Simulation summary

MgPtSi (P4/nmm, #129) was studied in OFR2, where its cell volume per atom equals 17 Å³ per atom.

diyttrium carbide electride was studied in MACE-MPA-0 (machine-learned potential), where its cell volume per atom equals 23 Å³ per atom. As measured, Y2C (R-3m) has a volume of 22.71 Å³/atom (diffraction).